Simulation summary

Q: What does SevenNet-l3i5 (machine-learned potential) give for monoclinic Ge$_{2}$Bi$_{2}$Te$_{5}$ (Cm, monoclinic) (uniaxial strain ∥ [010]: -1%)?
A: The strain-induced change in total energy is 1.033 meV per atom and the axial stress under uniaxial loading (tensile positive) is -0.997 GPa.

Task: estimate the PBE result for rhombohedral ordered BePbAs$_{1.5}$P$_{0.5}$ (R3m, rhombohedral) (remark: doubtful: it includes the strain energy of another functional's geometry).
Answer: enthalpy of formation 0.09 eV atom⁻¹

Task: estimate the PBE result for tetragonal TiScRbO$_{4}$ (I4mm, tetragonal) (remark: doubtful: it includes the strain energy of another functional's geometry).
Answer: enthalpy of formation -2.62 eV atom⁻¹

Task: estimate the r2SCAN+rVV10 result for monoclinic ordered NbWSe$_{3.5}$Te$_{0.5}$ (Cm, monoclinic) (remark: doubtful).
Answer: average DOS within approximately ±0.4 eV of the Fermi level 0.429 states/eV per atom

Q: What does PBE give for trigonal ordered Sc$_{0.5}$Al$_{0.5}$N (P3m1, trigonal)?
A: The isotropic shear modulus μ (Hill approximation) is 66.16 GPa, the VRH Young's modulus is 174.3 GPa, the stiffness matrix element C11 is 263.4 GPa, the stiffness matrix element C12 is 109.7 GPa and the stiffness matrix element C13 is 119.0 GPa.

Task: estimate the LDA result for orthorhombic AlGaNP (Pmm2, orthorhombic) (remark: doubtful).
Answer: average DOS within approximately ±0.2 eV of the Fermi level 0.046 states/eV per atom

Task: estimate the SevenNet-l3i5 (machine-learned potential) result for monoclinic Au$_{2}$CoRh (C2/m, monoclinic).
Answer: isotropic shear modulus μ (Hill approximation) 39.62 GPa, VRH Young's modulus 110.8 GPa, ν$_{VRH}$ 0.399, polycrystalline longitudinal sound velocity 3.988 km s⁻¹, aggregate shear-wave velocity V$_{S}$ 1.635 km s⁻¹ and θ$_{D}$ from the mean sound velocity 220.7 K

Q: What does GLLB-SC give for tetragonal Al$_{2}$ScBiO$_{6}$ (I$\bar{4}$2m, tetragonal) (at p = 16 GPa)?
A: The conduction-band effective mass is 0.37 mₑ.

Q: What does PBEsol give for cubic ZrGeSi$_{4}$N$_{8}$ (F$\bar{4}$3m, cubic)?
A: The atomic volume is 9.4 Å3/atom.

Task: estimate the r²SCAN result for trigonal ordered AlP$_{0.5}$Sb$_{0.5}$ (P3m1, trigonal) (uniaxial strain ∥ [11$\bar{2}$0]: -1.5%) (remark: without LO-TO splitting).
Answer: ω$_{max}$(Γ) 417 cm⁻¹

Q: What does HSE06@PBE give for orthorhombic Sr$_{2}$Li$_{2}$CTe (Pmn2$_{1}$, orthorhombic) (uniaxial strain ∥ [100]: +1.6%)?
A: The calculated electronic band gap is 1.24 eV.

Task: estimate the PET-OMAD-S+D3(BJ) (machine-learned potential) result for orthorhombic ordered PbHf$_{0.5}$Zr$_{0.5}$O$_{3}$ (Amm2, orthorhombic) (at p = 12 GPa).
Answer: atomic volume 13.0 Å3/atom

Task: estimate the PBEsol result for TiPtSi (F-43m).
Answer: ν$_{VRH}$ 0.320, polycrystalline longitudinal sound velocity 5.542 km s⁻¹, aggregate shear-wave velocity V$_{S}$ 2.851 km s⁻¹ and θ$_{D}$ from the mean sound velocity 371.7 K

Task: estimate the PBE result for Ga5AlP5As (Cm).
Answer: orientationally averaged effective hole mass (harmonic average) 0.207 mₑ

Task: estimate the r²SCAN result for cubic MnLi$_{4}$F$_{7}$ (F$\bar{4}$3m, cubic).
Answer: largest on-site spin moment 3.744 μ_B

Q: What does MACE-MPA-0 (machine-learned potential) give for trigonal ZnCdEuP$_{2}$ (P3m1, trigonal) (under biaxial strain of -3% in the (11$\bar{2}$0) plane)?
A: The strain-induced change in total energy is 14.16 meV per atom and the half-trace of the in-plane stress tensor (compression negative) is -3.583 GPa.

Task: estimate the PBE result for Ti2SiGe3 (C222).
Answer: average DOS within approximately ±0.4 eV of the Fermi level 0.377 states/eV per atom and energy per atom referenced to the C2 atomic arrangement -2.881 meV per atom

Task: estimate the PBE result for tetragonal ordered In$_{0.25}$Sc$_{0.5}$Ga$_{0.25}$N (I$\bar{4}$m2, tetragonal) (+4.5% [100]/[001] shear strain).
Answer: strain-induced change in total energy 9.136 meV per atom and shear stress τ 6.149 GPa

Task: estimate the HSE06@PBE result for Zn3As2O8 (C2/c).
Answer: calculated direct gap E$_{g}$,dir 4.174 eV

Task: estimate the PBE result for cubic MoZnSr$_{2}$O$_{6}$ (at p = 4.5 GPa).
Answer: conduction-band effective mass 1.58 mₑ

Task: estimate the r2SCAN+D3(BJ) result for Ga3AlAs4 (P-4m2) (-1% biaxial strain in the (001) plane).
Answer: strain-induced change in total energy 1.781 meV per atom and half-trace of the in-plane stress tensor (compression negative) -1.293 GPa

Q: What does HSE06 give for tetragonal NbScO$_{4}$ (P$\bar{4}$m2, tetragonal)?
A: The calculated direct gap E$_{g}$,dir is 3.473 eV.
When NbScO4 (monoclinic wolframite-type, P2/c) is measured, the band gap is 4.8 eV (powder, UV-vis diffuse reflectance).

Q: What does PET-OMAD-S (machine-learned potential) give for orthorhombic ordered Sn$_{0.5}$Ge$_{0.5}$S$_{1.5}$Se$_{0.5}$ (Ima2, orthorhombic) (under biaxial strain of +3% in the (001) plane)?
A: The atomic volume is 22.8 Å3/atom.

Q: What does LDA give for Sn2Zn2S3Se (P3m1)?
A: The enthalpy of formation is -0.50 eV atom⁻¹.